C19H15NO6S4 (P-1), at 0.5 GPa by MACE-MPA-0+D3(BJ) (machine-learned potential) -> volume 11.4 Å³/atom; vs measured: C19H15NO6S4 (P-1) at ambient pressure: volume = 11.40 Å³/atom (300 K, diffraction)
gallium antimonide GaSb by mBJ -> calculated band gap 0.81 eV; vs measured: band gap = 0.72 eV (sphalerite, at Γ)
Bi2Ga2Te3S3 (No. 6), cell parameters taken from Bi2In2Te3S3 by HSE06+D3 -> calculated band gap 0.59 eV
ScIn3N4 (Pm-3m) by r2SCAN -> Poisson's ratio (Hill average) 0.251, longitudinal speed of sound in a polycrystal 6.791 km/s, transverse speed of sound in a polycrystal 3.916 km/s, elastic Debye temperature 559.1 K
Ti-Ta-Ru-Al compound TiTaRu2Al4 (No. 99) by optB86b-vdW -> volume 15.7 Å³/atom
Zr2PtSiGe (No. 87) by HSE06 -> volume 17.2 Å³/atom
tantalum rhenium telluride Ta4ReTe10 (No. 8), +2% isotropic strain within the (001) plane by HISS -> calculated band gap 0.00 eV
TaRh3Co3Al (Amm2), +1.5% shear strain between [001] and [010] by TPSS -> density of states within about 0.2 eV of the Fermi level 0.873 states/eV per atom
sodium tantalum fluoride NaTaF6 (No. 132), shear strain of +2.25% between the [001] and [110] directions by r2SCAN -> calculated smallest direct gap 6.851 eV
Sn4Ge2Se3Te3 (No. 10), +1% isotropic strain within the (001) plane by PBEsol -> volume 27.1 Å³/atom
rhodium aluminum indium oxide Rh2AlInO8 (No. 2) by r2SCAN -> density 6.175 g/cm³, mean distance to the nearest neighbour 1.913 Å, lattice constant a 4.585 Å, lattice constant b 5.441 Å, lattice constant c 5.500 Å, mean distance from the Rh site to its 6 nearest neighbours 1.950 Å
Li3SbS4 (I4/mmm) by LAK -> density of states within about 0.2 eV of the Fermi level 0.419 states/eV per atom
Ni-Al-Pb compound Ni6Al5Pb (No. 65) by r2SCAN -> volume 12.7 Å³/atom
Hf3TiSe8 (R-3m), on the lattice of Hf3TiS8 by rev-vdW-DF2 -> density of states within about 0.4 eV of the Fermi level 0.215 states/eV per atom, shear modulus (Hill average) 25.94 GPa, Young's modulus (Hill average) 69.01 GPa, elastic constant C11 135.9 GPa, elastic constant C12 41.24 GPa, elastic constant C13 39.41 GPa
VCrGaC (P3m1), P3m1 order with 17% unlike pairs by r2SCAN -> density 6.747 g/cm³, mean distance to the nearest neighbour 2.146 Å, lattice constant a 2.892 Å, lattice constant c 25.09 Å
zinc tin oxide ZnSnO2 (No. 74) by r²SCAN+D3(BJ) -> calculated smallest direct gap 2.123 eV
calcium tin magnesium selenide Ca2SnMg2Se5 (No. 107) by MACE-MPA-0 (machine-learned potential) -> energy of formation -1.35 eV/atom
AgCuHgGeSe4 (No. 39) by mBEEF -> density of states within about 0.4 eV of the Fermi level 0.266 states/eV per atom
barium silver gold antimonide Ba2AgAu4Sb3 (No. 115) by BEEF-vdW -> density of states within about 0.2 eV of the Fermi level 0.293 states/eV per atom
Cs2SrBe2F8 (R-3m) by HSE06 -> density 4.057 g/cm³, mean distance to the nearest neighbour 1.814 Å, lattice constant a 5.645 Å, lattice constant c 23.29 Å, mean distance from the Cs site to its 10 nearest neighbours 3.138 Å
Au-In-Sn compound Au2InSn4 (No. 166) by optB88-vdW (remark: doubtful) -> density of states within about 0.2 eV of the Fermi level 0.438 states/eV per atom
Ti-Nb-Co compound TiNbCo4 (No. 216) by MACE-MPA-0 (machine-learned potential) -> volume 12.7 Å³/atom
manganese palladium antimonide MnPd5Sb (No. 123) by MACE-MPA-0 (machine-learned potential) -> volume 17.1 Å³/atom
Ir2NiCu2Al5 (Cm), on the lattice of Co2NiCu2Al5 by HSEsol -> density of states within about 0.2 eV of the Fermi level 0.285 states/eV per atom